Q: What does DFT-PBE give for Cu4O3 (space group #141)?
A: The energy of formation is -0.49 eV/atom.

Q: What does optB88-vdW give for MgB4 (space group #62)?
A: The energy of formation is -0.17 eV/atom.
In the lab, it shows a formation enthalpy of -73.67 kJ/mol (calorimetry).

Task: estimate the r2SCAN+D3 result for fluorite CdF2 (space group Fm-3m).
Answer: energy of formation -2.50 eV/atom
Experimentally, it has a formation enthalpy of -700.4 kJ/mol (298 K, fluorine bomb calorimetry).

Q: What does rev-vdW-DF2 give for PtSe2 (space group #164)?
A: The energy of formation is -0.38 eV/atom.

Task: estimate the r2SCAN+D4 result for IrGe (space group #62).
Answer: energy of formation -0.34 eV/atom
In experiments on it, the formation enthalpy is -0.3431 eV/atom (direct synthesis calorimetry).

Task: estimate the revTPSS result for Rb2Cu2TiS4 (space group #132).
Answer: energy of formation -1.04 eV/atom

Q: What does DFT-PBE give for CoPt3 (space group #221)?
A: The energy of formation is -0.06 eV/atom.

Q: What does r2SCAN+D3 give for 1T-CrTe2 (remark: D3 may have made this false)?
A: The energy of formation is -0.40 eV/atom.

Q: What does RPBE give for CaC2-type LuC2?
A: The energy of formation is -0.12 eV/atom.
Experiment gives LuC2 (I4/mmm) a formation enthalpy of -117 kJ/mol (298 K).

Task: estimate the rev-vdW-DF2 result for CsNO3 (space group P31).
Answer: energy of formation -1.12 eV/atom
Measurements on it find a formation enthalpy of -118.11 kcal/mol (298 K).

Task: estimate the PBE0 result for BaCuSF (space group #129).
Answer: energy of formation -2.26 eV/atom

Task: estimate the vdW-DF2 result for skutterudite CoAs3.
Answer: energy of formation -0.12 eV/atom